Task: estimate the DFT-PBEsol result for a zinc atom occupying a germanium lattice site in PdCo3GeSi3 (space group R3) (site fraction 1/4).
Answer: cell parameter a 6.360 Å, cell length c 7.990 Å, mean distance between the dopant and its 13 nearest neighbours 2.625 Å and atomic volume change ΔΩ/Ω0 -0.335 %

Q: What does DFT-PBE give for a silver atom occupying a lead lattice site in tetragonal lead titanate (x_Ag = 25%)?
A: The cell parameter a is 3.789 Å, the cell length c is 4.798 Å and the atomic volume change ΔΩ/Ω0 is -1.983 %.

Task: estimate the DFT (LDA) result for a chlorine atom occupying a sulfur lattice site in Pb4SSeTe2 (space group R3m) (site fraction 1/4).
Answer: cell parameter a 4.398 Å, cell length c 42.32 Å, mean distance between the dopant and its 6 nearest neighbours 3.081 Å and atomic volume change ΔΩ/Ω0 0.807 %

Q: What does DFT-PBEsol give for a silver atom occupying a nickel lattice site (next to 9 Ni and 3 Pd) in Ni5Pd (space group C2/m) (site fraction 1/30)?
A: The cell parameter a is 8.330 Å, the cell length b is 2.553 Å, the cell length c is 7.051 Å, the mean distance between the dopant and its 12 nearest neighbours is 2.599 Å and the atomic volume change ΔΩ/Ω0 is 1.548 %.

Q: What does DFT-PBE give for PdCo2Fe3 (space group P4/mmm)?
A: The cell parameter a is 2.761 Å, the cell length c is 9.664 Å, the theoretical density is 8.831 g cm⁻³, the avg. NN distance rNN is 2.492 Å and the mean interatomic distance between palladium and its 14 nearest neighbouring atoms is 2.809 Å.

Task: estimate the DFT-PBE result for LaIn3 (space group Pm-3m).
Answer: cell parameter a 4.793 Å
Measurements on it find a = 4.732 Å.

Task: estimate the rVV10 result for Ge2SbGaTe5 (space group P3m1).
Answer: cell parameter a 4.272 Å, cell length c 17.07 Å, theoretical density 6.001 g cm⁻³, avg. NN distance rNN 2.965 Å and mean interatomic distance between tellurium and its 3 nearest neighbouring atoms 2.973 Å

Task: estimate the DFT-PBE result for a carbon atom occupying a nitrogen lattice site in willemite-II silicon nitride (space group I-43d) (x_C = 12.5%).
Answer: cell parameter a 6.559 Å, mean distance between the dopant and its 3 nearest neighbours 1.829 Å and atomic volume change ΔΩ/Ω0 2.288 %

Q: What does DFT-PBEsol give for a copper atom occupying an iron lattice site in NaFeAs (sodium iron arsenide) (space group P4/nmm) (x_Cu = 25%) (remark: doubtful: the cells may be in different spin or electronic states, so their differences needn't come from the stated change)?
A: The cell parameter a is 3.929 Å, the cell length c is 6.925 Å and the atomic volume change ΔΩ/Ω0 is 3.874 %.

Q: What does PBE+D3(BJ) give for Cl substituting for Se (site 4 of 4) in NbWSe4 (space group P-3m1) (1 in 24)?
A: The cell parameter a is 3.338 Å, the cell length c is 25.32 Å, the mean distance between the dopant and its 3 nearest neighbours is 2.515 Å and the atomic volume change ΔΩ/Ω0 is -0.433 %.

Task: estimate the DFT-PBEsol result for ZnNiLa (space group P31m).
Answer: cell parameter a 7.125 Å and cell length c 3.888 Å

Task: estimate the DFT (r2SCAN) result for a silver atom occupying a molybdenum lattice site in MoWNb (space group P3m1) (x_Ag = 16.7%).
Answer: cell parameter a 4.535 Å, cell length c 2.781 Å, mean distance between the dopant and its 8 nearest neighbours 2.825 Å and atomic volume change ΔΩ/Ω0 0.559 %